Calculated properties

With GGA-PBEsol, we obtain for In2PSb in R-3m a density of electronic states g(E) within roughly 0.2 eV on either side of the Fermi level of 0.492 states/eV per atom and a mean carrier speed at the Fermi energy of 7.872 10⁵ m/s.
With GGA-PBEsol, we obtain for face-centered cubic Co a total magnetic moment per atom of 1.64 Bohr magnetons per atom. Measurements on Co (Fm-3m) find a saturation moment per atom of 1.7 μB (fcc, bulk phase value).
With PBE0@PBE, we obtain for ZrSi2O6 in C222 (+4.5% biaxial strain in the (001) plane, other dimensions held) a calculated bandgap energy of 7.17 eV.
Calculations on 2H-TaS2 in P63/mmc with DFT-LDA yield an enthalpy of formation of -1.34 eV per atom. In the lab, it shows a formation enthalpy of -354 kJ/mol, or -1.223 eV/atom (powder, Kubaschewski's thermochemical tables).
Calculations on In<sub>4</sub>Te<sub>2</sub>SeS in P3m1 with PET-OMAD-S+D3(BJ) (machine-learned potential) yield a stiffness matrix element C44 of 10.75 GPa and a ν<sub>H</sub> of 0.305.
Calculations on tetragonal LaC<sub>2</sub> with r²SCAN yield a density of electronic states g(E) within roughly 0.2 eV on either side of the Fermi level of 0.331 states/eV per atom and a mean carrier speed at the Fermi energy of 7.469 10⁵ m/s.
With SevenNet-l3i5 (machine-learned potential), we obtain for ScBiAl2O6 in R3 (+2% biaxial strain in the (0001) plane) a mean atomic volume of 11.0 A^3/atom.
With GGA-PBEsol, we obtain for CaF<sub>2</sub> in Pnnm a mass per unit volume of 2.756 g cm⁻³, a mean NN distance of 2.242 Å, an a-axis length of 5.154 Å, a unit-cell parameter b of 5.156 Å, a c of 3.540 Å and a mean F-site bond distance (CN = 3) of 2.253 Å. Experiment gives CaF2 (Fm-3m) a density of 3.18 g/cm³ (natural).
Calculations on Cr7MoN8 in Cm (-0.75% biaxial strain in the (001) plane) with GGA-PBE (remark: doubtful) yield a calculated bandgap energy of 0.00 eV.
With PET-OMat-S (machine-learned potential), we obtain for Cu2CdSn in P-6m2 (+2.4% biaxial strain in the (11-20) plane) a mean atomic volume of 19.1 A^3/atom.
With GGA-PBE, we obtain for Ca<sub>3</sub>PCl<sub>3</sub> in Pm-3m a static relative permittivity of 10.7.
With GGA-PBEsol, we obtain for ScAlO<sub>3</sub> in R32 (+0.5% strain applied along the [0001] axis) an energy relative to the unstrained structure of 0.176 meV/atom and a uniaxial stress (tension positive) of 1.273 GPa.
With GGA-PBEsol, we obtain for CdPtF<sub>6</sub> in R-3m a lowest optical phonon frequency at Γ (imaginary shown as negative) of -51.54 cm^-1.
With TPSS, we obtain for NbMo in Cmmm a density of electronic states g(E) within roughly 0.2 eV on either side of the Fermi level of 0.637 states/eV per atom and a mean carrier speed at the Fermi energy of 7.491 10⁵ m/s.
With MACE-MPA-0 (machine-learned potential), we obtain for PbZnSeTe in P3m1 a stiffness matrix element C11 of 51.51 GPa, a stiffness matrix element C12 of 20.65 GPa, a stiffness matrix element C13 of 11.47 GPa, a stiffness matrix element C33 of 30.36 GPa and a stiffness matrix element C44 of 0.30 GPa.
Calculations on Pt5PdGe2Si in Amm2 (-1.5% uniaxial strain along [010]) with PET-OMat-S (machine-learned potential) yield a mean atomic volume of 15.4 A^3/atom.